Computed values

hexagonal MnCrB4 [P-6m2, no. 187]
functional: DFT-PBE
volume: 8 Å³/atom

hexagonal Zn3Ni2Ca [P6/mmm, no. 191], non-spin-polarized
functional: DFT (r2SCAN)
volume: 15 Å³/atom

cubic HgNd3N [Pm-3m, no. 221]
functional: DFT-PBE
volume: 25 Å³/atom

rhombohedral BaCo2As2O8 [R-3, no. 148]
functional: r2SCAN+U
volume: 13 Å³/atom
experiment: volume = 13.08 Å³/atom (293 K, diffraction)

tetragonal BeZn2CdTe4 [I-42m, no. 121]
functional: r2SCANh
volume: 28 Å³/atom

monoclinic CoNaF4 [P21/c, no. 14]
functional: r2SCAN+U
volume: 12 Å³/atom

hexagonal LaBaTe2 [P63/mmc, no. 194]
functional: DFT-PBE
volume: 38 Å³/atom

double perovskite LuCa2SbO6
functional: DFT-PBE
volume: 13 Å³/atom

tetragonal NiMgO2 [P4/mmm, no. 123]
functional: DFT-PBE
volume: 9 Å³/atom

tetragonal EuCa2SbN [P4/mmm, no. 123]
functional: DFT (r2SCAN)
volume: 24 Å³/atom

rhombohedral Ga2AuAgO4 [R3m, no. 160]
functional: DFT (r2SCAN)
volume: 12 Å³/atom

orthorhombic NiCoW2Si2 [Ama2, no. 40], non-spin-polarized
functional: DFT (r2SCAN)
volume: 12 Å³/atom

orthorhombic U3LiO8 [Amm2, no. 38]
functional: DFT (r2SCAN)
volume: 14 Å³/atom

rhombohedral CoCl2 [R-3m, no. 166]
functional: DFT-PBE
volume: 24 Å³/atom
experiment: volume = 21.09 Å³/atom (diffraction)

triclinic (C6H4O2)(Cl2) [P-1, no. 2]
functional: r2SCAN+D4
volume: 14 Å³/atom

orthorhombic RhUB4 [Cmmm, no. 65]
functional: DFT (r2SCAN)
volume: 10 Å³/atom